Simulation summary

When Sn2GeSi [Pmm2, no. 25] (-2.25% [010] uniaxial strain) is calculated with rMS-RPBEl, the mean atomic volume is 27.8 Å^3/atom. We ran PBEsol on NaBaYWO6 [F-43m, no. 216] and found that its mean atomic volume is 14.2 Å^3/atom. We ran MS0 on Pb2Mg2STe2Se [Amm2, no. 38] and found that its mean atomic volume is 29.0 Å^3/atom. When Heusler ScCu2In (biaxial ε∥ = -2%, (001) plane) is calculated with r2SCAN+D3(BJ)-ATM+SOC, the mean atomic volume is 15.6 Å^3/atom. In experiments on unstrained ScCu2In (Fm-3m), the volume is 16.09 Å³/atom (diffraction). When In5N3P2 [R3m] is calculated with r2SCAN, the mean atomic volume is 19.3 Å^3/atom. When MgMnNi4Au2N2 [I4/mmm, no. 139] is calculated with PBEsol (remark: not the ground state), the mean atomic volume is 11.5 Å^3/atom. When Li2B2ZrO6 [R-3m, no. 166] is calculated with optB88-vdW, the mean atomic volume is 11.2 Å^3/atom. When HgGa4Sb4S [R3m, no. 160] is calculated with PET-OMat-S (machine-learned potential), the mean atomic volume is 29.5 Å^3/atom. When YLa [P-6m2] is calculated with r2SCAN, the mean atomic volume is 35.6 Å^3/atom. We ran HISS on CdHg3S3Te [Pmn2_1, no. 31] and found that its mean atomic volume is 27.4 Å^3/atom. We ran r2SCAN on MoW3 [Immm, no. 71] (biaxial ε∥ = -1%, (010) plane) and found that its mean atomic volume is 15.7 Å^3/atom. When Cd2ZnS3 [P3m1, no. 156] is calculated with PBEsol, the mean atomic volume is 22.8 Å^3/atom. When BaNiO3 [P6_3mc, no. 186] (-1.5% [11-20] uniaxial strain) is calculated with mBEEF, the mean atomic volume is 13.4 Å^3/atom. Measurements on unstrained BaNiO3 (P63mc) find a volume of 13.20 Å³/atom (diffraction). We ran SOGGA on MoSi2-type Au2Al [I4/mmm, no. 139] (biaxial ε∥ = +1%, (001) plane) and found that its mean atomic volume is 16.1 Å^3/atom. When PSeCl [P2_1/m, no. 11] is calculated with LDA, the mean atomic volume is 21.4 Å^3/atom. When Hf2CN4 [P-3m1, no. 164] (-1% [0001] uniaxial strain) is calculated with r2SCAN, the mean atomic volume is 12.1 Å^3/atom. When GaAl2N3 [P6_3mc, no. 186] is calculated with r2SCAN, the mean atomic volume is 10.7 Å^3/atom. When BSe [R-3m, no. 166] is calculated with r2SCAN+D3(BJ), the mean atomic volume is 16.2 Å^3/atom. We ran GFN1-xTB (tight binding) on rock-salt InN [Fm-3m] (-2.4% biaxial strain in the (110) plane) and found that its mean atomic volume is 13.9 Å^3/atom. In experiments on unstrained InN (P63mc), the volume is 15.39 Å³/atom (diffraction). We ran LDA on Ti2TaAl5 [Pmmm, no. 47] and found that its mean atomic volume is 15.3 Å^3/atom. We ran HSE06 on In6PSb5 [C222, no. 21] (under 2 GPa) and found that its mean atomic volume is 32.1 Å^3/atom. When Sc2ZrZnC [P4/mmm, no. 123] is calculated with PET-MAD-S 1.6 (machine-learned potential), the mean atomic volume is 17.9 Å^3/atom. When LaHgSbO [P4/nmm, no. 129] is calculated with HSE06, the mean atomic volume is 23.1 Å^3/atom. When MgTiPtCu [F-43m] is calculated with EAM (force field), the mean atomic volume is 16.5 Å^3/atom. We ran PBEsol on VP [I41md] and found that its mean atomic volume is 12.9 Å^3/atom. In experiments on VP (P63/mmc), the volume is 13.62 Å³/atom (diffraction). When gamma-InSe [R3m] is calculated with r2SCAN+D3(BJ), the mean atomic volume is 29.6 Å^3/atom. We ran optPBE-vdW on scheelite-type BaWO4 and found that its mean atomic volume is 17.3 Å^3/atom. When ZrV2Ga4 [I4/mmm] is calculated with PBEsol, the mean atomic volume is 15.0 Å^3/atom. We ran PET-MAD-S 1.6 (machine-learned potential) on AgC2N3 [Pnma, no. 62] (-2% [001] uniaxial strain) and found that its mean atomic volume is 14.5 Å^3/atom. Measurements on unstrained AgC2N3 (Pnma) find a volume of 14.53 Å³/atom (diffraction). When Ni2AgGa2 [P-3m1, no. 164] is calculated with PET-OMat-S (machine-learned potential), the mean atomic volume is 15.0 Å^3/atom. When TaMoAu [Cmmm, no. 65] is calculated with vdW-DF-cx, the mean atomic volume is 16.5 Å^3/atom. When Al3Ga2Sb2As3 [Cm, no. 8] is calculated with r2SCAN, the mean atomic volume is 25.2 Å^3/atom.